First-principles data

monoclinic NbTaScYO₈ (space group P2, No. 3) by r²SCAN -> calculated band gap Eg 4.15 eV
cubic LaB₆ (space group Pm3̄m, No. 221), +1.5% strain applied along the [001] axis by PBEsol+D3(BJ) -> near-Fermi-level density of states (DOS, window half-width ≈ 0.2 eV) 0.126 states/eV per atom, total energy per atom referenced to zero strain 3.353 meV atom⁻¹, tension-positive uniaxial stress 7.293 GPa
rhombohedral Al₃InO₆ (space group R32, No. 155), R3 ordering, 38% unlike pairs by MACE-MPA-0 (machine-learned potential) -> shear modulus (VRH average) 107.7 GPa, VRH Young's modulus 275.5 GPa, maximum zone-centre phonon frequency ω_max of the modelled cell 735.5 1/cm, energy measured from that of the R3 ordering with an unlike-pair fraction of 50% 2.688 meV atom⁻¹
tetragonal TiZrS₄ (space group P4̄m2, No. 115) by HSE06 -> calculated Eg (direct) 1.122 eV
In8N7Sb (space group Cm) by SevenNet-l3i5 (machine-learned potential) -> lowest Γ-point phonon frequency excluding acoustic modes (imaginary reported as negative) 29.88 1/cm
orthorhombic Ba₂SiO₄, at p = 1.5 GPa by HSE06@PBE -> calculated band gap Eg 6.67 eV
trigonal W₄Se₅Te₃ (space group P3m1, No. 156) by PBE+D3(BJ) -> formation energy from the elements -0.36 eV per atom
rutile NbO₂ by PBE -> formation energy from the elements -2.55 eV per atom; vs measured: formation enthalpy = -797 kJ/mol (rutile type)
orthorhombic Sr₂OCl₂ (space group Cmmm, No. 65), cell parameters taken from Ba₂OCl₂ by mBJ -> calculated band gap Eg 4.88 eV
rhombohedral AlGa₂InSb₄ (space group R3m, No. 160), -2% strain applied along the [112̄0] axis by MACE-MPA-0 (machine-learned potential) -> cell volume per atom 31.0 Å³/atom
body-centered cubic Ru by PBEsol -> ρ_calc 12.22 g/cc, mean NN distance 2.613 Å, lattice parameter a 3.018 Å, ⟨d⟩ from the Ru site to its 8 NNs 2.613 Å; vs measured: Ru (hcp, P63/mmc): density = 12.1 g/cm³
tetragonal Cu₂CaSrO₄ (space group I4/mmm, No. 139), (001)-plane biaxial strain: +1%, cell clamped out of plane by CHGNet 0.3.0 (machine-learned potential) -> total energy per atom referenced to zero strain 2.852 meV atom⁻¹, ⟨σ∥⟩ (tension positive) 3.521 GPa
rhombohedral WSTe (space group R3m, No. 160), at p = 2 GPa by TASK -> average electron effective mass 0.41 m_0
orthorhombic Zr₂SrBaO₆ (space group Pmm2, No. 25) by MACE-MPA-0 (machine-learned potential) -> lowest Γ-point phonon frequency excluding acoustic modes (imaginary reported as negative) 54.51 1/cm
hexagonal FeMnP (space group P6̄2m, No. 189) by LDA -> near-Fermi-level density of states (DOS, window half-width ≈ 0.2 eV) 0.585 states/eV per atom, spin polarization P close to the Fermi level -61.81 %, maximum site-projected spin moment 2.944 μ_B; vs measured: FeMnP (Pnma): ordered moment = 2.6 μB (for Mn)
trigonal Hg₈S₇Se (space group P3m1, No. 156) by PET-OMAD-S (machine-learned potential) -> shear modulus (VRH average) 13.38 GPa, VRH Young's modulus 37.20 GPa, elastic stiffness c11 75.68 GPa, elastic stiffness c12 51.60 GPa, elastic stiffness c13 41.89 GPa, elastic stiffness c33 88.05 GPa
monoclinic InScO₃ (space group Cm, No. 8) by PBEsol -> average electron effective mass 0.38 m_0
tetragonal SnO₂ (space group I4/m, No. 87), -0.8% strain applied along the [001] axis by PET-OMat-S (machine-learned potential) -> total energy per atom referenced to zero strain 0.734 meV atom⁻¹, tension-positive uniaxial stress -1.866 GPa
orthorhombic RuCa₂O₄ (space group Cmce, No. 64), -1.5% strain applied along the [010] axis by PBEsol -> net magnetization 0.16 μB per atom
trigonal MoTa₂N₃ (space group P3, No. 143) by MACE-MPA-0 (machine-learned potential) (remark: without LO-TO splitting) -> top zone-centre optical mode 488 1/cm
hexagonal OsTiP (space group P6̄2m, No. 189), -2% isotropic strain within the (101̄0) plane by PBE -> calculated band gap Eg 0.00 eV; vs measured: unstrained OsTiP (C22 (Fe2P type), P-62m): band gap = 0 eV (a metal, no gap)
GaAl3As4 (space group Cm), +3% shear strain between [001] and [010] by LDA -> average electron effective mass 0.13 m_0
tetragonal MgNaAs (space group P4/nmm, No. 129), (001)-plane biaxial strain: +2.4%, cell clamped out of plane by SevenNet-0+D3(BJ) (machine-learned potential) -> lowest Γ-point phonon frequency excluding acoustic modes (imaginary reported as negative) 82.40 1/cm
cubic NaKSe (space group F4̄3m, No. 216), cell parameters taken from RbNaSe by MACE-MPA-0 (machine-learned potential) (remark: without LO-TO splitting) -> top zone-centre optical mode 120 1/cm
trigonal Nb₃Ti₃C₄ (space group P3m1, No. 156) by PBE -> near-Fermi-level density of states (DOS, window half-width ≈ 0.2 eV) 0.608 states/eV per atom
α-Ga₂O₃ (space group R3̄c, No. 167), -1% isotropic strain within the (0001) plane by GFN1-xTB (tight binding) -> total energy per atom referenced to zero strain 1.958 meV atom⁻¹, ⟨σ∥⟩ (tension positive) -3.063 GPa
monoclinic WTi₅C₃ (space group Cm, No. 8) by PET-MAD-S 1.6 (machine-learned potential) -> lowest Γ-point phonon frequency excluding acoustic modes (imaginary reported as negative) 141.4 1/cm
trigonal In₂SeS (space group P3̄m1, No. 164) by MACE-MPA-0+D3(BJ) (machine-learned potential) -> cell volume per atom 28.8 Å³/atom
trigonal KCsBr₂ (space group P3̄m1, No. 164) by LDA (VWN) -> average electron effective mass 0.36 m_0
tetragonal Co₄PdSi₁₀ (space group I4/mmm, No. 139) by PBE -> near-Fermi-level density of states (DOS, window half-width ≈ 0.4 eV) 0.294 states/eV per atom
orthorhombic TiSnSr₂O₆ (space group Pmm2, No. 25), cell parameters taken from Ba₂SnTiO₆ by LAK -> calculated Eg (direct) 3.456 eV
monoclinic SnGe₇ (space group Cm, No. 8) by LDA -> cell volume per atom 23.2 Å³/atom